DFT results

formula; symmetry; system; theory; result; lab value
Na4BaAs2; R-3m, rhombohedral; +1% biaxial strain in the (10-10) plane; DFT (PBEsol); calculated VBM–CBM gap 0.51 eV; -
Ta6Te; C2/c, monoclinic; -; r2SCAN meta-GGA; bulk modulus K 143 GPa; -
V4CuAgGa2; Pm; -; DFT (PBEsol); calculated VBM–CBM gap 0.00 eV; -
Li3SbO4; I4/mmm, tetragonal; -; DFT (PBEsol); m_e* 0.58 mₑ; -
TiTaRe3; Fmm2, orthorhombic; -1.2% biaxial strain in the (001) plane; PET-MAD-S 1.6 (machine-learned potential); V/N 15.3 Å³/atom; -
2H-TaS2; P63/mmc, hexagonal; -; optB86b-vdW; calculated VBM–CBM gap 0.00 eV; -
Li2HgSiSe3Te; Cm, monoclinic; -; PET-MAD-S 1.6 (machine-learned potential); formation enthalpy -0.77 eV per atom; -
AlSnO3; P-31m, trigonal; -; vdW-DF3-opt1; directional harmonic mean hole mass ⟨1/m_h*⟩⁻¹ 0.495 mₑ; -
AlPSiS; P3m1; -; r2SCAN+D3(BJ); V/N 21.1 Å³/atom; -
Ni9ZnP2; P4/mmm; -; HSE06 hybrid DFT; DOS within ~0.4 eV of E_F 0.480 states/eV per atom; -
Mn2VS4; C2/m, monoclinic; -; PBEsol+SOC; calculated VBM–CBM gap 0.00 eV; -
CoAg2; I4/mmm, tetragonal; -; DFT (PBEsol); magnetization M 0.56 Bohr magnetons per atom; -
Co3GaAl2In; C2/m, monoclinic; -1.5% biaxial strain in the (001) plane; DFT (PBEsol); V/N 13.5 Å³/atom; -
Se; C2/c; +1% biaxial strain in the (001) plane; PET-OMat-S+D3(BJ) (machine-learned potential); "E_strained − E_unstrained 0.540 meV atom⁻¹; half-trace of the in-plane stress tensor (compression negative) 0.301 GPa"; -
orthorhombic Cr2B; -; +3% uniaxial strain along [100]; HSE06 hybrid DFT; calculated VBM–CBM gap 0.00 eV; unstrained Cr2B (Fddd): band gap = 0 eV (a metal, no gap)
Pd5AuSn3; P63/mcm; at 2.5 GPa; r2SCAN meta-GGA; calculated VBM–CBM gap 0.00 eV; -